DFT results

With DFT-LDA, we obtain for Ag$_{2}$CdSiS$_{3}$Te (No. 8) an electron band mass of 0.13 m_0. With DFT (PBEsol), we obtain for ordered AlP$_{0.25}$As$_{0.25}$Sb$_{0.5}$ (No. 160) a v$_{t}$ (polycrystal) of 3.003 km/s and a Debye temperature Θ$_{D}$ from the average sound velocity of 339.3 K. With r2SCAN meta-GGA, we obtain for BeZn$_{2}$Se$_{3}$ (No. 156) (at 1 GPa) a lowest optical phonon frequency at Γ (imaginary shown as negative) of 51.47 1/cm, an average high-frequency dielectric constant of 6.088, an isotropically averaged refractive index n(λ → ∞) of 2.467 and a birefringence n$_{∥}$ − n$_{⊥}$ relative to the optic axis of 0.020. Experiment gives BeZn2Se3 (alloy, F-43m) at ambient pressure a refractive index of 2.4187 (ellipsometry in the visible). With HSE06 hybrid DFT, we obtain for CuSbS (No. 31) a density of electronic states g(E) within roughly 0.2 eV on either side of the Fermi level of 0.268 states/eV per atom, a modulus of rigidity (Hill average) of 19.55 GPa, a Young's modulus (Voigt–Reuss–Hill average) of 53.41 GPa, a Poisson's ratio ν$_{H}$ in the Hill approximation of 0.366, a polycrystalline P-wave velocity of 3.902 km/s and a v$_{t}$ (polycrystal) of 1.792 km/s. With HSE06 hybrid DFT, we obtain for In$_{7}$Sn$_{2}$ (No. 162) (+0.8% biaxial strain in the (11-20) plane) (remark: doubtful) a density of electronic states g(E) within roughly 0.2 eV on either side of the Fermi level of 0.410 states/eV per atom. Calculations on marcasite-type iron diselenide with TPSSh yield a calculated VBM–CBM gap of 1.37 eV. In experiments on it, the band gap is 1.0 eV (orthorhombic). Calculations on RuPt (No. 123) with DFT-LDA yield a calculated VBM–CBM gap of 0.00 eV. Calculations on potassium hexafluorotantalate (No. 225) with DFT (PBEsol) (remark: without LO-TO splitting) yield a maximum zone-center phonon frequency (no LO-TO splitting) of 688 1/cm. Calculations on Ru$_{4}$NiPt$_{3}$P$_{4}$ (No. 215) with HSE06 hybrid DFT yield a modulus of rigidity (Hill average) of 110.2 GPa, a Young's modulus (Voigt–Reuss–Hill average) of 290.1 GPa, an elastic tensor component C$_{11}$ of 559.1 GPa, an elastic tensor component C$_{12}$ of 115.8 GPa, an elastic tensor component C$_{44}$ of 66.17 GPa and a Poisson's ratio ν$_{H}$ in the Hill approximation of 0.317. Calculations on epsilon-Ti2N (P42/mnm) (-3% biaxial strain in the (110) plane, other dimensions held) with DFT-LDA yield a density of electronic states g(E) within roughly 0.2 eV on either side of the Fermi level of 0.452 states/eV per atom, an elastic strain energy of 43.83 meV/atom and an average of the two in-plane principal stresses (tension taken as positive) of -21.02 GPa. Calculations on TiCuIn (No. 194) with r2SCAN meta-GGA yield a V/N of 16.5 Å^3/atom. With SevenNet-l3i5 (machine-learned potential), we obtain for ordered In$_{0.6}$Ga$_{0.4}$As (No. 160) (-1.5% biaxial strain in the (0001) plane) an elastic strain energy of 3.784 meV/atom and an average of the two in-plane principal stresses (tension taken as positive) of -1.509 GPa. Calculations on Sc2HfIn3 (P4/mmm) with r2SCAN meta-GGA yield an electron-phonon resistivity at 300 K of 24.0 μΩ-cm. Calculations on Ba4SrO5 (I4/m) with HSE06 hybrid DFT yield a calculated VBM–CBM gap of 3.48 eV. With PET-OMat-S+D3(BJ) (machine-learned potential), we obtain for Ag$_{2}$ScAlO$_{4}$ (No. 187) (2 + 2 superlattice) a V/N of 12.4 Å^3/atom. With GLLB-SC, we obtain for orthorhombic-II hafnia a calculated VBM–CBM gap of 6.00 eV. Measurements on HfO2 (phase not stated) find a band gap of 5.6 eV (approximate, gate dielectric). Calculations on NbPt$_{4}$ (No. 87) with SevenNet-l3i5 (machine-learned potential) (remark: without LO-TO splitting) yield a maximum zone-center phonon frequency (no LO-TO splitting) of 156 1/cm. Calculations on AcZn2VN4 (I-42m) (-1% uniaxial strain along [001]) with r2SCAN meta-GGA yield a V/N of 13.2 Å^3/atom. With DFT (PBEsol), we obtain for Cs4H4SSe2Te (No. 8) an E$_{f}$ of -0.69 eV atom⁻¹. With rVV10, we obtain for Sn2S3Se (P-1) (+0.8% biaxial strain in the (100) plane) an elastic strain energy of 1.192 meV/atom and an average of the two in-plane principal stresses (tension taken as positive) of 0.945 GPa. Calculations on Cd2HgSeTe2 (Imm2) with HISS+SOC yield a calculated lowest direct bandgap of 0.885 eV. Calculations on InAlAsSb (P2221) with PET-MAD-S 1.6 (machine-learned potential) yield a lowest optical phonon frequency at Γ (imaginary shown as negative) of 43.37 1/cm. With r2SCAN+SOC, we obtain for ordered Cd$_{0.5}$Zn$_{0.5}$Ag (No. 12) a density of electronic states g(E) within roughly 0.4 eV on either side of the Fermi level of 0.243 states/eV per atom. With DFT (PBEsol), we obtain for Nb$_{2}$FePtSn$_{2}$ (No. 122) (-3% biaxial strain in the (100) plane) a lowest optical phonon frequency at Γ (imaginary shown as negative) of 99.93 1/cm. Calculations on MgCoGe (P4/nmm) (+1.5% biaxial strain in the (001) plane, other dimensions held) with DFT (PBEsol) (remark: without LO-TO splitting) yield a maximum zone-center phonon frequency (no LO-TO splitting) of 285 1/cm. Calculations on ordered GaAs$_{0.8}$Sb$_{0.2}$ (No. 160) (at 6 GPa) with r2SCAN meta-GGA yield a calculated lowest direct bandgap of 0.450 eV. With DFT (PBEsol), we obtain for LiBiS$_{2}$ (No. 166) (-1.5% biaxial strain in the (0001) plane) a lowest optical phonon frequency at Γ (imaginary shown as negative) of 105.4 1/cm, an average high-frequency dielectric constant of 10.10 and an isotropically averaged refractive index n(λ → ∞) of 3.177. Calculations on SrAlGaTe$_{4}$ (No. 23) with DFT (PBEsol) yield an electron band mass of 0.23 m_0. With r2SCAN+D3(BJ), we obtain for hafnium germanate (No. 141) an electron band mass of 0.47 m_0. Calculations on NaLi$_{2}$LaP$_{2}$ (No. 164) with DFT (PBEsol) yield a lowest optical phonon frequency at Γ (imaginary shown as negative) of 115.9 1/cm. Calculations on CsRbNaAlH$_{6}$ (No. 216) with LAK yield a hole effective mass (harmonic mean over directions) of 1.235 m_0 and a mixing energy relative to Rb$_{2}$NaAlH$_{6}$ and Cs$_{2}$NaAlH$_{6}$ in the Fm-3m structure of 6.383 meV/atom. Calculations on Ti$_{3}$Mo$_{2}$ (No. 166) with r2SCAN meta-GGA yield a cell parameter a of 4.494 angstrom, a lattice parameter c of 13.90 angstrom, a calculated density of 6.878 g/cm3 and a mean NN distance of 2.641 angstrom.